Calculated properties

| crystal | symmetry | case | experimental value | functional | remark | result |
|---|---|---|---|---|---|---|
| SrAl2B2O7 | R32, #155 | at the lattice parameters of CaAl2B2O7 | - | HSE12s | - | computed minimum vertical band gap 6.897 eV |
| L12 HfIr3 | - | - | - | PBEsol | - | N(E) within ~0.2 eV of E_F 0.693 states/eV per atom; mean Fermi speed 5.046 10⁵ m/s |
| LaTeF | R-3m, #166 | - | - | LC-ωPBE | - | computed minimum vertical band gap 6.924 eV |
| ScAuO2 | R-3m, #166 | - | - | BEEF-vdW | - | lowest zone-center optical phonon frequency (negative if imaginary) 105.8 1/cm |
| fluorite-type lutetium dihydride | - | applied [001]–[110] shear of +4.5% | unstrained LuH2 (Fm-3m): highest zone-centre phonon 1200 cm⁻¹ (powder, Raman spectroscopy) | r2SCAN | without LO-TO splitting | highest Γ-point phonon frequency 1239 1/cm |
| Ta2Ni4Al3Ge3 | I4/mmm, #139 | - | - | PBEsol | - | formation energy -0.32 eV per atom |
| FeNi2Te4 | C2/m | at 5 GPa | - | PBEsol+DMFT | - | long-time d-shell moment in the paramagnet (maximum over sites) 0.492 μ_B; largest unscreened (instantaneous) d-shell local moment 1.720 μ_B; QP mass enhancement 1.389 |
| InGaTlSb3 | Cc, #9 | - | - | HISS | doubtful: the gap is so narrow that the bands may be inverted | m_e* 0.02 m0 |
| bromellite (beryllium monoxide) | - | - | band gap 10.5 eV | PBEsol | - | computed electronic band gap 7.47 eV |
| In2SeS | P2/m | - | - | PET-OMAD-S (machine-learned potential) | doubtful: it relaxed to a cell whose proportions differ from the given one's by over 8% | Hill-averaged shear modulus G_H 17.91 GPa; E_VRH 44.84 GPa; Poisson's ratio ν_H in the Hill approximation 0.252; aggregate compressional wave velocity V_P 3.049 km s⁻¹; polycrystalline shear wave velocity 1.756 km s⁻¹; elastic-constant Debye temperature T_D 200.3 K |
| PtGaGe | F-43m, #216 | - | - | vdW-DF3-opt2 | without LO-TO splitting | highest Γ-point phonon frequency 159 1/cm |
| Li2BaTiO4 | I-42m, #121 | - | - | PBEsol+U | - | computed electronic band gap 4.39 eV |